| Crystal | Space group | System | measured | Functional | Remark | Result |
|---|---|---|---|---|---|---|
| chalcopyrite As2MgSi | I-42d, No. 122 | (100) biaxial strain, ε = -0.8% | unstrained As2MgSi (I-42d): band gap 1.83 eV | WC | - | calculated bandgap 1.06 eV |
| FeRh2Ti3 | P4/mmm, No. 123 | - | - | r2SCAN meta-GGA | doubtful: the cells may be in different spin or electronic states, so their differences needn't come from the stated change | C11 346.0 GPa; C12 111.2 GPa; C13 160.3 GPa; C33 278.8 GPa; C44 58.78 GPa |
| Al2As2InN | I-4m2, No. 119 | (001) biaxial strain, ε = +2% | - | TPSSh | - | calculated bandgap 0.48 eV |
| Na2TlBiI3Br3 | P1 | - | - | r2SCAN meta-GGA | - | low-frequency dielectric constant 13.0 |
| Al3As4B2N | R3m, No. 160 | with the lattice vectors of Ga3B2NAs4 | - | vdW-DF-cx | - | density of states within about 0.2 eV of the Fermi energy 0.051 states/eV per atom |
| Hf5Mg | P4/mmm, No. 123 | - | - | MACE-MPA-0 (machine-learned potential) | - | compression modulus 88 GPa |
| Ag2GaGeInO6 | C2, No. 5 | - | - | DFT (PBEsol) | - | atomic volume 13.6 Å^3/atom |
| Al6As5Sb | P3m1, No. 156 | - | - | DFT-LDA | - | effective mass of electrons 0.15 m_e |
| Ag2SnGeTe4 | Fmm2 | - | - | SCAN+rVV10 | doubtful: it includes the strain energy of another functional's geometry | E_f -0.03 eV per atom |
| K2TiCl6 | P-3m1 | - | K2TiCl6 (Fm-3m): volume 26.08 Å³/atom (diffraction) | r2SCAN+SOC | - | atomic volume 26.2 Å^3/atom |
| AgBa2CuF2Te2 | P-4m2, No. 115 | at a pressure of 2 GPa | - | r2SCAN meta-GGA | - | volumetric strain -3.820 % |
| HfN2Zn | P3m1, No. 156 | - | - | QSGW | - | calculated smallest direct gap 3.934 eV |
| GeS3SnTe | P3m1, No. 156 | - | - | r2SCAN+rVV10 | - | density of states within about 0.2 eV of the Fermi energy 0.270 states/eV per atom |
| CuRh | I4_1/amd, No. 141 | - | - | SevenNet-l3i5 (machine-learned potential) | - | E_f 0.08 eV per atom |
| Au2Hf | I4/mmm, No. 139 | - | - | r2SCAN meta-GGA | - | E_f -0.60 eV per atom |
| L12 Cu3Pd | Pm-3m, No. 221 | - | - | DFT (PBEsol) | - | E_f -0.09 eV per atom |